{"compound": "SnO", "space_group": "Fm3̄m, #225", "method": "r²SCAN+rVV10", "volume [Å³ per atom]": 16.2, "expt.": "SnO (P4/nmm): volume 17.48 Å³/atom (diffraction)"}
{"compound": "Mn₂GeS₄", "space_group": "I4̄2m, #121", "method": "r²SCAN", "remark": "doubtful: it relaxed to a cell whose proportions differ from the given one's by over 8%", "volume [Å³ per atom]": 22.9, "expt.": "Mn2GeS4 (Pnma): volume 20.55 Å³/atom (diffraction)"}
{"compound": "InAlBAs₃", "space_group": "Pmn2₁, #31", "method": "PET-OMAD-S (machine-learned potential)", "volume [Å³ per atom]": 20.9}
{"compound": "Pt₇Ni₂", "space_group": "P3̄1m, #162", "system": "(112̄0) biaxial strain, ε = +1.6%", "method": "r²SCAN", "volume [Å³ per atom]": 14.8}
{"compound": "In₂SnSi₃O₁₁", "space_group": "P1, #1", "method": "SevenNet-l3i5+D3(BJ) (machine-learned potential)", "volume [Å³ per atom]": 14.4}
{"compound": "Zr₃TiS₈", "space_group": "R3̄m, #166", "method": "r²SCAN", "volume [Å³ per atom]": 22.8}
{"compound": "Ca2VO3", "space_group": "Immm", "system": "-0.8% uniaxial strain along [010]", "method": "HISS", "volume [Å³ per atom]": 12.2}
{"compound": "AlCu", "space_group": "Cm, #8", "method": "r²SCAN+SOC", "volume [Å³ per atom]": 13.1, "expt.": "AlCu (C2/m): volume 14.03 Å³/atom (diffraction)"}
{"compound": "Nb₅Mn", "space_group": "Cmmm, #65", "method": "MACE-MPA-0 (machine-learned potential)", "volume [Å³ per atom]": 17.1}
{"compound": "PbS", "space_group": "P21/m", "method": "PET-OMAD-S (machine-learned potential)", "volume [Å³ per atom]": 28.8, "expt.": "PbS (Fm-3m): volume 25.91 Å³/atom (150 K, diffraction)"}
{"compound": "chalcopyrite CuGaSe₂", "system": "-0.8% uniaxial deformation along [100]", "method": "CHGNet 0.3.0+D3(BJ) (machine-learned potential)", "volume [Å³ per atom]": 21.6, "expt.": "unstrained CuGaSe2 (I-42d): volume 21.76 Å³/atom (293 K, diffraction)"}
{"compound": "ZrTe2S6", "space_group": "C2/m", "method": "HSE06+D3(BJ)", "volume [Å³ per atom]": 23.0}
{"compound": "SnGe2Te3", "space_group": "Cm", "method": "HSE", "volume [Å³ per atom]": 29.5}
{"compound": "PtTiCuAl₃", "space_group": "Pmm2, #25", "method": "vdW-DF-cx", "volume [Å³ per atom]": 16.9}
{"compound": "TiGeO₄", "space_group": "I4̄m2, #119", "method": "rev-vdW-DF2", "volume [Å³ per atom]": 11.4}
{"compound": "Mg₂Pd₂Al", "space_group": "Immm, #71", "method": "EAM (force field)", "remark": "doubtful: it relaxed to a cell whose proportions differ from the given one's by over 8%", "volume [Å³ per atom]": 19.2}
{"compound": "wurtzite InP", "method": "GGA-PBEsol", "volume [Å³ per atom]": 25.3, "expt.": "InP (F-43m): volume 25.27 Å³/atom (diffraction)"}
{"compound": "HfZrCo₂As₂", "space_group": "P4̄m2, #115", "method": "PET-OMat-S (machine-learned potential)", "volume [Å³ per atom]": 16.4}
{"compound": "chalcopyrite CuGaS₂", "system": "(001) biaxial strain, ε = +0.75%", "method": "r²SCAN", "volume [Å³ per atom]": 18.7, "expt.": "unstrained CuGaS2 (I-42d): volume 18.75 Å³/atom (diffraction)"}
{"compound": "Ba2SrCu6Al3", "space_group": "C2/m", "method": "r²SCAN+D3(BJ)-ATM", "volume [Å³ per atom]": 22.0}
{"compound": "Y₂RuCoZn", "space_group": "Imm2, #44", "method": "r²SCAN+rVV10", "volume [Å³ per atom]": 18.7}
{"compound": "InYAuAg", "space_group": "F4̄3m, #216", "method": "LDA", "volume [Å³ per atom]": 19.6}
{"compound": "Hf2ThO3I6", "space_group": "Cm", "method": "MACE-MPA-0+D3(BJ) (machine-learned potential)", "volume [Å³ per atom]": 25.1}
{"compound": "Ca₄PdPtAu₂P₄", "space_group": "Imm2, #44", "method": "HSE", "volume [Å³ per atom]": 20.5}